DFT results

Compound; Space group; experiment; Theory; Remark; Result
Al1 Se4 V2; P-1, no. 2; -; r2SCAN+rVV10; -; "largest atomic moment 2.10 μB; magnetisation 0.00 T; lead of parallel spins over the best other order -51 meV per magnetic atom"
Ga1 Ni2 Pt1; Cmcm, no. 63; -; r2SCAN meta-GGA; the magnetic order is undecided; "largest atomic moment 0.53 μB; magnetisation 0.00 T; size of the spin polarisation at Fermi level 0.00 %; lead of parallel spins over the best other order -2 meV per magnetic atom"
CrIr3; P63/mmc; -; r2SCAN meta-GGA; -; "largest atomic moment 2.35 μB; magnetisation 0.27 T; size of the spin polarisation at Fermi level 31 %; lead of parallel spins over the best other order 13 meV per magnetic atom"
Pb3BiRu4O14; C2; -; r2SCAN meta-GGA; the magnetic order is undecided; "largest atomic moment 0.93 μB; magnetisation 0.00 T; size of the spin polarisation at Fermi level 0.00 %"
NiMoO4 (nickel(II) molybdate); P2/c, no. 13; NiMoO4 (C2/m): ordered moment 1.45 μB (for Ni, 1.5 K, neutron powder diffraction); r2SCAN+U+rVV10; -; "largest atomic moment 1.68 μB; magnetisation 0.00 T; lead of parallel spins over the best other order -3 meV per magnetic atom"
Re2 Sc2 Ta2 W3; P-3m1, no. 164; -; r2SCAN+rVV10; the magnetic order is undecided; "largest atomic moment 0.87 μB; magnetisation 0.00 T; size of the spin polarisation at Fermi level 0.00 %; lead of parallel spins over the best other order -3 meV per magnetic atom"
Ba2MnCu2; P-3m1; -; r2SCAN+rVV10; -; "largest atomic moment 3.93 μB; magnetisation 0.34 T; size of the spin polarisation at Fermi level 16 %; lead of parallel spins over the best other order 20.7 meV per magnetic atom"
Ba12 O36 Rh1 Sr5 U6; P-1, no. 2; -; HSE06 hybrid DFT; -; "largest atomic moment 0.71 μB; magnetisation 0.01 T"
Co2 Mo3 Si3; Cmcm, no. 63; -; r2SCAN meta-GGA; -; "largest atomic moment 0.66 μB; magnetisation 0.16 T; size of the spin polarisation at Fermi level 44 %; lead of parallel spins over the best other order 12 meV per magnetic atom"
Sr3Ga2V3O12; Ia-3d; -; r2SCAN meta-GGA; -; "largest atomic moment 0.74 μB; magnetisation 0.14 T; lead of parallel spins over the best other order 1 meV per magnetic atom"
Ag1 Nb2 O6; Pbcn, no. 60; -; r2SCAN meta-GGA; -; "largest atomic moment 0.48 μB; magnetisation 0.00 T; lead of parallel spins over the best other order -7 meV per magnetic atom"
Gd2 H1 N1; R-3m, no. 166; -; r2SCAN meta-GGA; -; "largest atomic moment 7.12 μB; magnetisation 0.06 T; size of the spin polarisation at Fermi level 16 %; lead of parallel spins over the best other order -12 meV per magnetic atom"
Al1 As11 Mo1 Sb11 Te36; P1, no. 1; -; r2SCAN+rVV10; -; "largest atomic moment 2.14 μB; magnetisation 0.00 T; lead of parallel spins over the best other order -4 meV per magnetic atom"
Fe3 Ga1 Pt1 Rh1; Imm2, no. 44; -; r2SCAN meta-GGA; -; "largest atomic moment 3.21 μB; magnetisation 1.43 T; size of the spin polarisation at Fermi level 6 %; lead of parallel spins over the best other order 47 meV per magnetic atom"
Fe3 Nb2 Si1; P6_3/mmc, no. 194; -; r2SCAN meta-GGA; -; "largest atomic moment 2.29 μB; magnetisation 0.00 T; size of the spin polarisation at Fermi level 0.00 %; lead of parallel spins over the best other order -23.4 meV per magnetic atom"
B2 Hf1 Ni1 O6; C2/c, no. 15; -; r2SCAN+U; -; "largest atomic moment 1.70 μB; magnetisation 0.00 T; lead of parallel spins over the best other order -4 meV per magnetic atom"
As11 I1 Mo1 Sb12 Te35; Pm, no. 6; -; r2SCAN+rVV10; the magnetic order is undecided; "largest atomic moment 1.94 μB; magnetisation 0.02 T; size of the spin polarisation at Fermi level 12 %; lead of parallel spins over the best other order 0.0 meV per magnetic atom"
Cu1 Ge1 O4 Zn1; P4_122, no. 91; -; r2SCANh; -; "largest atomic moment 0.73 μB; magnetisation 0.00 T; lead of parallel spins over the best other order -10 meV per magnetic atom"
sarcopside-type Ni3(PO4)2; P21/c; -; r2SCAN+U; the magnetic order is undecided; "largest atomic moment 1.72 μB; magnetisation 0.17 T; lead of parallel spins over the best other order -5 meV per magnetic atom"
Al1 Bi3 Mn4 Sn1; Cm, no. 8; -; r2SCAN meta-GGA; -; "largest atomic moment 4.00 μB; magnetisation 0.84 T; size of the spin polarisation at Fermi level 15 %; lead of parallel spins over the best other order 16.6 meV per magnetic atom"
Co4 P3 Pt20 Si1; P4/mmm, no. 123; -; r2SCAN meta-GGA; -; "largest atomic moment 2.42 μB; magnetisation 0.00 T; size of the spin polarisation at Fermi level 0.00 %; lead of parallel spins over the best other order -9 meV per magnetic atom"
C4 V1 W3; P6_3/mmc, no. 194; -; r2SCAN meta-GGA; the magnetic order is undecided; "largest atomic moment 0.64 μB; magnetisation 0.11 T; size of the spin polarisation at Fermi level 50 %; lead of parallel spins over the best other order 3 meV per magnetic atom"
As1 Ge1 Mn2 Ti2; Pmc2_1, no. 26; -; r2SCAN meta-GGA; -; "largest atomic moment 3.13 μB; magnetisation 0.63 T; size of the spin polarisation at Fermi level 49 %; lead of parallel spins over the best other order 45 meV per magnetic atom"
Ga1 V2; P4/nmm, no. 129; -; r2SCAN meta-GGA; -; "largest atomic moment 1.68 μB; magnetisation 0.28 T; size of the spin polarisation at Fermi level 26 %"